trigonal ZrAlN2 (P-3m1, no. 164); SevenNet-l3i5 (machine-learned potential) (remark: without LO-TO splitting); top zone-centre optical mode 685 cm⁻¹
NaNbS2 (P63/mmc), +3% biaxial strain in the (10-10) plane, other dimensions held; PET-OMAD-S (machine-learned potential) (remark: without LO-TO splitting); top zone-centre optical mode 378 cm⁻¹
rhombohedral ZrSiC2 (R3m, no. 160); PET-MAD-S 1.6 (machine-learned potential) (remark: without LO-TO splitting); top zone-centre optical mode 780 cm⁻¹
monoclinic YSc2InN4 (P2/m, no. 10); PBEsol (remark: without LO-TO splitting); top zone-centre optical mode 610 cm⁻¹
trigonal CdHgZnTe3 (P3m1, no. 156), (0001) biaxial strain, ε_∥ = -3.6%, ε_⊥ = 0; PET-MAD-S 1.6 (machine-learned potential) (remark: without LO-TO splitting); top zone-centre optical mode 197 cm⁻¹
trigonal ordered HgSe0.5Te0.5 (P3m1, no. 156), lattice fixed to that of Cd2SeTe; MACE-MPA-0 (machine-learned potential) (remark: without LO-TO splitting); top zone-centre optical mode 139 cm⁻¹
trigonal PtS2 (P-3m1, no. 164), (0001) biaxial strain, ε_∥ = +2%, ε_⊥ = 0; PBE+D3(BJ) (remark: without LO-TO splitting); top zone-centre optical mode 319 cm⁻¹; vs measured: PtS2 (P-3m1): highest zone-centre phonon = 343 cm⁻¹ (film, Raman)
orthorhombic ordered Ga0.5Al0.5As (Pmc2_1, no. 26); PBEsol (remark: without LO-TO splitting); top zone-centre optical mode 359 cm⁻¹
HfTeF2 (P4/mmm), +2% biaxial strain in the (001) plane; PET-MAD-S 1.6 (machine-learned potential) (remark: without LO-TO splitting); top zone-centre optical mode 312 cm⁻¹
SrRu2As2 (I4/mmm), -1% uniaxial strain along [100]; SevenNet-0 (machine-learned potential) (remark: without LO-TO splitting); top zone-centre optical mode 219 cm⁻¹
HfTiO4 (I-4m2), -2.4% biaxial strain in the (001) plane; PBE (remark: without LO-TO splitting); top zone-centre optical mode 711 cm⁻¹
tetragonal CaGdCuO4 (I4mm, no. 107); MACE-MPA-0 (machine-learned potential) (remark: without LO-TO splitting); top zone-centre optical mode 683 cm⁻¹
rock salt HfN (Fm-3m, no. 225); r2SCAN (remark: without LO-TO splitting); top zone-centre optical mode 501 cm⁻¹
monoclinic Mn2TiMoO7 (Cm, no. 8); MACE-MPA-0 (machine-learned potential) (remark: without LO-TO splitting); top zone-centre optical mode 870 cm⁻¹
NbSSe, sheet, +2% biaxial strain in its plane; PBE (remark: without LO-TO splitting); top zone-centre optical mode 344 cm⁻¹
2H delafossite CuAlO2; PBEsol (remark: without LO-TO splitting); top zone-centre optical mode 834 cm⁻¹; vs measured: CuAlO2 (delafossite, R-3m): highest zone-centre phonon = 767 cm⁻¹ (powder, Raman spectroscopy)
cubic CdTaO3 (Pm-3m, no. 221); SevenNet-0 (machine-learned potential) (remark: without LO-TO splitting); top zone-centre optical mode 491 cm⁻¹
romarchite (SnO), (001) biaxial strain, ε_∥ = +1.6%, ε_⊥ = 0; PBE+D3(BJ) (remark: without LO-TO splitting); top zone-centre optical mode 422 cm⁻¹
orthorhombic MgTeO4 (Cmcm, no. 63); PBEsol (remark: without LO-TO splitting); top zone-centre optical mode 833 cm⁻¹
SnSi6C7 (I-4m2); PET-OMat-S (machine-learned potential) (remark: without LO-TO splitting); top zone-centre optical mode 885 cm⁻¹
trigonal WRuN2 (P3m1, no. 156); PET-MAD-S 1.6 (machine-learned potential) (remark: without LO-TO splitting); top zone-centre optical mode 670 cm⁻¹
cubic VN; MACE-MPA-0 (machine-learned potential) (remark: without LO-TO splitting); top zone-centre optical mode 234 cm⁻¹
2H-CuGaO2; PBEsol (remark: without LO-TO splitting); top zone-centre optical mode 749 cm⁻¹; vs measured: CuGaO2 (rhombohedral delafossite, R-3m): highest zone-centre phonon = 729 cm⁻¹ (Raman spectroscopy)
wolframite InTaO4 (P2/c, no. 13); PBEsol (remark: without LO-TO splitting); top zone-centre optical mode 804 cm⁻¹; vs measured: highest zone-centre phonon = 829 cm⁻¹ (powder, Raman scattering)
InS, sheet; PET-MAD-S 1.6 (machine-learned potential) (remark: without LO-TO splitting); top zone-centre optical mode 295 cm⁻¹
hexagonal NbP (P6_3/mmc, no. 194); PET-OMAD-S (machine-learned potential) (remark: without LO-TO splitting); top zone-centre optical mode 387 cm⁻¹; vs measured: NbP (non-centrosymmetric body-centred tetragonal (NbAs type), I41md): highest zone-centre phonon = 389.2 cm⁻¹ (single crystal, 300 K, polarized micro-Raman)
SnSSe, 2D slab; r2SCAN (remark: without LO-TO splitting); top zone-centre optical mode 346 cm⁻¹
trigonal MgZn2SSe2 (P3m1, no. 156), lattice fixed to that of CdZn2SSe2; r2SCAN (remark: without LO-TO splitting); top zone-centre optical mode 325 cm⁻¹
trigonal ordered Ga0.5Al0.5N (P3m1, no. 156), -2.4% equibiaxial strain in (0001); PET-OMAD-S (machine-learned potential) (remark: without LO-TO splitting); top zone-centre optical mode 710 cm⁻¹
tetragonal ordered Si0.75Sn0.25 (P-4m2, no. 115), +1.6% equibiaxial strain in (001); MACE-MPA-0 (machine-learned potential) (remark: without LO-TO splitting); top zone-centre optical mode 387 cm⁻¹
orthorhombic KTiHf2O6 (Amm2, no. 38); MACE-MPA-0+D3(BJ) (machine-learned potential) (remark: without LO-TO splitting); top zone-centre optical mode 770 cm⁻¹
tetragonal AgAlHf2O6 (P4/mmm, no. 123); MACE-MPA-0 (machine-learned potential) (remark: without LO-TO splitting); top zone-centre optical mode 802 cm⁻¹